{"formula": "AlSb", "sg": "F-43m", "case": "-0.8% uniaxial strain along [110]", "experiment": "unstrained AlSb (F-43m): volume 28.86 Å³/atom (diffraction)", "xc": "GGA-PBEsol", "volume [Å³/atom]": 29}
{"formula": "potassium lanthanum zirconium oxide KLaZr2O6", "sg": "No. 25", "case": "under 4 GPa pressure", "xc": "GGA-PBEsol", "volume [Å³/atom]": 14}
{"formula": "copper zinc tin oxide Cu2ZnSnO4", "sg": "No. 164", "case": "(0001) in-plane biaxial strain of -2.4%", "xc": "MACE-MPA-0 (machine-learned potential)", "volume [Å³/atom]": 13}
{"formula": "Ba2NF", "sg": "No. 164", "xc": "GGA-PBE", "volume [Å³/atom]": 23}
{"formula": "CdGeP2", "sg": "No. 160", "experiment": "CdGeP2 (chalcopyrite, I-42d): density 4.48 g/cm³", "xc": "GGA-PBEsol", "lattice constant a [Å]": 4.011, "lattice constant c [Å]": 19.64, "density [g/cm³]": 4.497, "mean distance to the nearest neighbour [Å]": 2.362, "shortest distance from Ge to its first shell of neighbours [Å]": 2.254, "longest distance from Ge to its first shell of neighbours [Å]": 2.483}
{"formula": "scandium gallium nitride Sc2GaN3", "sg": "No. 139", "xc": "LDA", "volume [Å³/atom]": 10}
{"formula": "ZrGe2SiO8", "sg": "P2/m", "xc": "GGA-PBE", "energy relative to the Pmmm order [meV/atom]": -23.86}
{"formula": "CsRbAgBiCl6", "sg": "No. 216", "xc": "GGA-PBEsol", "hole mass (harmonic mean over directions) [m_e]": 0.387}
{"formula": "MnFe2Co2 intermetallic", "sg": "No. 69", "case": "(001) in-plane biaxial strain of +0.75%", "xc": "GGA-PBEsol", "longest distance from Fe to its first shell of neighbours [Å]": 2.438, "strain normal to the (001) plane [%]": -0.540}
{"formula": "magnesium copper oxide MgCuO2", "sg": "No. 11", "xc": "r²SCAN", "lattice constant a [Å]": 7.442, "lattice constant b [Å]": 2.862, "lattice constant c [Å]": 7.458, "density [g/cm³]": 5.060, "mean distance to the nearest neighbour [Å]": 1.989, "β of the conventional cell [°]": 97.92}
{"formula": "MnNiAg2", "sg": "P4/mmm", "case": "on the lattice of MnNiZn2", "xc": "LDA", "mean distance to the nearest neighbour [Å]": 2.476, "mean distance from the Ag site to its 12 nearest neighbours [Å]": 2.542}
{"formula": "TlGaSSe", "case": "2D sheet", "xc": "PBE+SOC", "remark": "doubtful", "ionization energy [eV]": 6.6}